Computed values

With PBEsol, we obtain for CoPt2Ni5 [I4/mmm] (under uniaxial strain of +0.75% in the [001] direction) a lattice constant a of 3.685 Å, a lattice constant c of 13.81 Å, a density of 13.15 g/cm³, a mean distance to the nearest neighbour of 2.478 Å, a shortest distance from Pt to its first shell of neighbours of 2.605 Å and a longest distance from Pt to its first shell of neighbours of 2.632 Å.
Calculations on Ca2Ir4ZnSi3 [P-4m2] with PBEsol yield a formation energy of -0.8 eV per atom.
Calculations on VPtAl [P6_3/mmc] (spins antiparallel between neighbouring (0001) planes) with PBEsol yield a density of states within about 0.4 eV of the Fermi level of 0.859 states/eV per atom and an energy relative to the ferromagnetic start of -60.03 meV per V atom.
Calculations on Ag3NbSe2Te2 [Fmm2] with HSE06 yield a formation energy of -0.3 eV per atom.
With r²SCAN+D4, we obtain for SOBr2 [P21/m] an electron effective mass of 2.05 electron masses.
Calculations on Mn6GaGe [P4/mmm] with PBEsol (remark: not the ground state) yield a formation energy of 0.0 eV per atom.
Calculations on SnTi3S8 [R-3m] with GFN1-xTB (tight binding) (remark: doubtful: it relaxed to a cell whose proportions differ from the given one's by over 8%; without LO-TO splitting) yield a highest zone-center phonon of 357 cm⁻¹.
Calculations on KMgBiI6 [P312] (3 GPa) with PBEsol yield a volume of 37 Å³ per atom.
With r²SCAN, we obtain for Pb3H4Br2 [P-3m1] a bulk modulus of 18 GPa.
Calculations on ordered Sn0.4Ge0.6Se [Immm] with r²SCAN yield a formation energy of -0.2 eV per atom.
With PBEsol, we obtain for Mg2HfZrCo2Ga2 [P-4m2] (same cell size and shape as Mg2HfZrRh2Ga2) a magnetic moment of 0.2 μB per atom.
Calculations on Co5PdAl6 [Cmmm] with PBEsol yield a longest distance from Al to its first shell of neighbours of 3.028 Å.
Calculations on Hg7Ag2 [P-31m] with r²SCAN yield a volume of 23 Å³ per atom.
Calculations on Rb3RhO4 [I4/mmm] (under uniaxial strain of -3% in the [100] direction) with v2-sregTM yield a density of states within about 0.2 eV of the Fermi level of 0.336 states/eV per atom, a spin polarisation near the Fermi level of 99.40 % and a largest spin moment on one atom of 0.913 μB.
Calculations on zinc-blende InSb [F-43m] ((110) in-plane biaxial strain of -1.6%) with PBEsol yield a volume of 34 Å³ per atom. Measurements on unstrained InSb (F-43m) find a volume of 33.98 Å³/atom (diffraction).
With mBJ, we obtain for KLaO2 [P6_3/mmc] (remark: doubtful) a hole mass (harmonic mean over directions) of 2.422 m_e.